At the PBE level, Ru3Fe3S8 (R-3m) shows a mean atomic volume of 16.2 Å^3/atom.

At the PBE level, Re3B (No. 63) (-0.8% axial strain in the [100] direction) shows a DOS near E_F (about ±0.2 eV) of 0.561 states/eV per atom and a uniaxial stress (+ tensile, − compressive) of -3.494 GPa.

At the optB88-vdW level, Y4AgHg2In (R-3m) (remark: doubtful: it includes the strain energy of another functional's geometry) shows an E_form of -0.49 eV atom⁻¹.

According to LDA, 1T-tantalum disulphide (No. 164) has a mean atomic volume of 17.9 Å^3/atom. Experiment gives TaS2 (Fmm2) a volume of 35.06 Å³/atom (diffraction).

At the AM05+SOC level, B2 ScRu (Pm-3m) (+3% uniaxial strain along [110]) shows a DOS near E_F (about ±0.2 eV) of 0.936 states/eV per atom and an avg. Fermi velocity v_F of 5.009 10⁵ m/s.

According to GW (G₀W₀@PBE), rhombohedral perovskite lanthanum aluminium oxide has a computed E_g (direct) of 5.891 eV. When LaAlO3 (R-3c) is measured, the band gap is 5.6 eV (single crystal, optical measurement).

At the PBEsol level, MnCo (No. 187) shows a DOS near E_F (about ±0.2 eV) of 1.301 states/eV per atom and an avg. Fermi velocity v_F of 3.168 10⁵ m/s.

At the SevenNet-l3i5+D3(BJ) (machine-learned potential) level, W2SeTe3 (P3m1) (-1.6% biaxial strain in the (0001) plane) shows a strain energy per atom of 6.181 meV atom⁻¹ and an average in-plane stress (tensile positive) of -2.705 GPa.

At the MACE-MPA-0 (machine-learned potential) level, CoNi4Si10 (No. 139) (biaxially strained by +1% in the (001) plane) shows a strain energy per atom of 1.526 meV atom⁻¹ and an average in-plane stress (tensile positive) of 1.823 GPa.

At the PBE0@PBE level, M'-YTaO4 (P2/c) shows a computed bandgap of 6.68 eV. When it is measured, the optical gap is 5.1 eV (at an unstated temperature, from absorption and luminescence, on a powder).

According to r2SCAN+D3(BJ), WSeS (P-3m1) has an E_form of -0.78 eV atom⁻¹.

At the PBE level, Ag2MnSnS4 (No. 121) (remark: doubtful: it includes the strain energy of another functional's geometry) shows an E_form of -0.32 eV atom⁻¹.

According to rev-vdW-DF2, MnI2 (C2/m) (+1.6% uniaxial strain along [010], other dimensions held) has a hole effective mass (harmonic mean over directions) of 0.689 m0, a maximum spin magnetic moment on a single atom of 4.304 μB, a strain energy per atom of 1.214 meV atom⁻¹ and a uniaxial stress (+ tensile, − compressive) of 0.764 GPa. Measurements on unstrained MnI2 (hexagonal, P-3m1) find an ordered moment of 4.6 μB (for Mn, neutron diffraction).

At the bond-order (force field) level, wurtzite cadmium(II) telluride (No. 186) (initially wurtzite) shows an elastic modulus C44 of 14.09 GPa, a polycrystalline Poisson's ratio ν (Hill average) of 0.313, a polycrystalline longitudinal elastic wave velocity v_l of 3.151 km s⁻¹, a transverse acoustic velocity v_T in polycrystalline form of 1.644 km s⁻¹ and a Debye characteristic temperature from elastic data of 168.8 K. In experiments on CdTe (cubic, F-43m), the Debye temperature is 160 K. In experiments on CdTe (zincblende, F-43m), the Poisson's ratio is 0.41, the longitudinal speed of sound is 3.4 km/s (300 K) and the transverse speed of sound is 1.7 km/s (300 K).

At the PW91 level, Eu3GaO (No. 221) (remark: doubtful) shows a DOS near E_F (about ±0.2 eV) of 0.549 states/eV per atom and a spin polarization near the Fermi level of -49.74 %.

At the LAK level, HfVO4 (No. 119) (FM state) shows a net magnetic moment μ of 0.17 μ_B/atom.

At the r2SCAN level, YScAlN3 (No. 38) (pressure: 4 GPa) shows a cell parameter a of 4.502 Å, a cell parameter along the b axis of 4.536 Å, a cell length c of 13.82 Å, a density ρ of 4.774 g/cm3, a mean nearest-neighbour (NN) spacing of 2.122 Å and a shortest Al–X distance (X in the first shell) of 1.904 Å.

At the HSE06 level, RbCuTe (No. 129) (under biaxial strain of +1% in the (001) plane, other dimensions fixed) shows a computed E_g (direct) of 1.162 eV.

According to optB88-vdW, LuAl3O6 (No. 146) (+1.6% axial strain in the [1-100] direction) has a computed bandgap of 4.97 eV.

According to PET-MAD-S 1.6+D3(BJ) (machine-learned potential), InGa3S4 (No. 156) (biaxially strained by +2% in the (0001) plane) has a strain energy per atom of 7.253 meV atom⁻¹ and an average in-plane stress (tensile positive) of 2.463 GPa.

At the PBEsol level, Mg2Cd4Se3Te3 (No. 156) (pressure: 3 GPa) shows a computed E_g (direct) of 0.564 eV.

At the AM05 level, Sr2HfRuO6 (I4/m) shows a DOS near E_F (about ±0.2 eV) of 0.290 states/eV per atom, a spin polarization near the Fermi level of -90.89 % and a maximum spin magnetic moment on a single atom of 1.057 μB.

At the PBE level, SbAlP2 (No. 160) shows an elastic modulus C11 of 92.10 GPa, an elastic modulus C12 of 33.75 GPa, an elastic modulus C13 of 8.91 GPa, an elastic modulus C33 of 24.64 GPa and an elastic modulus C44 of -10.48 GPa.

At the r2SCAN level, GaBP2 (R3m) (+1% biaxial strain in the (0001) plane) shows a strain energy per atom of 2.369 meV atom⁻¹ and an average in-plane stress (tensile positive) of 2.390 GPa.